Compound & Space group & Case & Functional & Remark & Result & measured \\
\hline
YMnSi & I4/mmm & - & r²SCAN & - & formation enthalpy -0.6 eV per atom & - \\
hexagonal Ti$_2$Nb$_3$Pt$_3$B & P6$_3$/mcm, No. 193 & - & r²SCAN & - & cell volume per atom 15 Å³/atom & - \\
monoclinic Ag$_2$HgSnS$_4$ & Pc, No. 7 & - & r2SCAN+rVV10 & - & bulk modulus 58 GPa & - \\
orthorhombic SeO$_2$ & Cmce, No. 64 & - & a learned potential, harmonic, on a structure that the potential relaxed and DFT didn't & - & lowest Γ-point optical phonon frequency from a machine-learned potential (negative if imaginary) 27 cm-1; ω$_{max}$(Γ) (MLIP, no LO-TO splitting) 967 cm-1; MLIP-predicted frequency of the softest cell-doubling mode (negative for an unstable mode) 11 cm-1; frequency of the most unstable phonon mode with a machine-learned interatomic potential (negative, or 0 if all modes are stable) 0 cm-1; highest phonon frequency from a machine-learned interatomic potential 977 cm-1; first moment of the normalised phonon DOS from a machine-learned potential 377 cm-1 & - \\
monoclinic Cd$_5$Au$_2$I$_{10}$Br$_2$ & C2, No. 5 & - & GGA-PBE & - & theoretical density 2.58 g/cm3; decomposition energy (negative if stable) 10 meV/atom; E$_{coh}$ 1.89 eV per atom & - \\
Ti$_2$NCl$_2$ MXene & - & - & r2SCAN+rVV10 & - & formation enthalpy -2.0 eV per atom & - \\
orthorhombic V$_3$GeC & Cmcm, No. 63 & - & r²SCAN & - & bulk modulus 212 GPa & - \\
Na2LiBO3 & P21/m & - & r²SCAN & - & cell volume per atom 11 Å³/atom & - \\
orthorhombic LiSbO$_3$ & Fddd, No. 70 & - & r²SCAN & - & net magnetic moment μ 0.0 μ_B/atom & - \\
monoclinic Tl$_3$AgSe$_2$ & P2$_1$/c, No. 14 & - & HSE & - & calculated band gap 0.5 eV & - \\
CoAs2O6 & P-31m & double counting: following, kelvin: 600 & PBEsol+DMFT at 600 K, paramagnetic & - & calculated energy gap of the paramagnetic state from dynamical mean-field theory 2.7 eV; largest long-lived local moment along one axis in paramagnetic DMFT 2.9 μ_B; largest single-axis instantaneous local moment from dynamical mean-field theory 2.91 μ_B & - \\
orthorhombic Cs$_2$S$_2$O$_7$ & Imm2, No. 44 & - & r²SCAN & - & net magnetic moment μ 0.0 μ_B/atom & - \\
tetragonal MnVO$_4$ & I4$_1$md, No. 109 & - & r2SCAN+U & - & net magnetic moment μ 0.7 μ_B/atom & - \\
fluorite-type YbF$_2$ & - & spin polarization neglected & PBE0 & - & cell volume per atom 15 Å³/atom & - \\
spinel Cu2GeO4 & I41/amd & - & GGA-PBEsol & - & formation enthalpy -1.0 eV per atom & - \\
Rb2AgCuCl6 & Fm-3m & - & r2SCAN+rVV10 & the magnetic order is undecided & largest atom-resolved magnetic moment 0.14 μ_B; saturation magnetisation μ_0M_s 0.00 T; absolute value of the spin polarization at E$_F$ 0.0 %; energetic preference for ferromagnetism over the lowest-lying alternative ordering -1 meV per magnetic atom & - \\
monoclinic La$_4$In$_2$O$_9$ & C2/m, No. 12 & - & r²SCAN & - & net magnetic moment μ 0.0 μ_B/atom & - \\
GaMoO(PO4)2 & P4cc & - & r2SCAN+U & - & theoretical density 3.66 g/cm3; decomposition energy (negative if stable) 2 meV/atom & - \\
rhombohedral Cs$_3$Mo$_2$F$_9$ & R3m, No. 160 & - & GGA-PBE & - & net magnetic moment μ 0.0 μ_B/atom & - \\
rhombohedral CsGa$_{27}$Ge$_{25}$Te$_{26}$ & R3, No. 146 & - & r2SCAN+rVV10 & - & cell volume per atom 31 Å³/atom & - \\
InVF3 & Pm-3m & start: HSE06 & DFT (HSE06) & - & HSE06 starting-point band gap for G0W0 2.27 eV & - \\
cubic Ni$_3$Se$_2$ & Ia-3d, No. 230 & - & r²SCAN & - & cell volume per atom 15 Å³/atom & Ni3Se2 (R32): volume 15.21 Å³/atom (diffraction) \\
CsMnCu3As2 & P21/m & - & r2SCAN+rVV10 & - & theoretical density 6.32 g/cm3; decomposition energy (negative if stable) 35 meV/atom; E$_{coh}$ 3.55 eV per atom; DOS(E$_F$) 0.05 per eV per atom & - \\
MnPtF8 & C2 & - & r2SCAN+U & - & theoretical density 5.51 g/cm3; decomposition energy (negative if stable) -19 meV/atom & - \\
trigonal WSe$_3$Br$_6$ & P-3, No. 147 & - & r2SCAN+rVV10 & - & formation enthalpy -0.3 eV per atom & - \\
Tl2AgCuTe2 & Pmn2_1 & - & HSE & - & calculated direct band gap 1.01 eV & - \\
rhombohedral NaBrF$_2$ & R-3m, No. 166 & - & GGA-PBE & - & formation enthalpy -1.7 eV per atom & - \\
KNa2Ag2F5 & R3m & - & r2SCAN+U & - & cell volume per atom 14 Å³/atom & - \\
tetragonal La$_2$PtN$_2$ & I4/mmm, No. 139 & - & r²SCAN & - & theoretical density 9.31 g/cm3; decomposition energy (negative if stable) -142 meV/atom; E$_{coh}$ 6.06 eV per atom; DOS(E$_F$) 0.03 per eV per atom & - \\
orthorhombic MnNiGe & Pnma, No. 62 & - & r2SCAN+rVV10 & - & net magnetic moment μ 1.1 μ_B/atom & - \\
NaAlSiS4 & I-4 & - & HSEsol & - & calculated direct band gap 4.44 eV; theoretical density 2.08 g/cm3; decomposition energy (negative if stable) 5 meV/atom & - \\
Mo3Te4 & R-3 & - & r²SCAN & - & theoretical density 7.17 g/cm3; decomposition energy (negative if stable) -42 meV/atom; E$_{coh}$ 4.01 eV per atom; DOS(E$_F$) 0.312 per eV per atom & - \\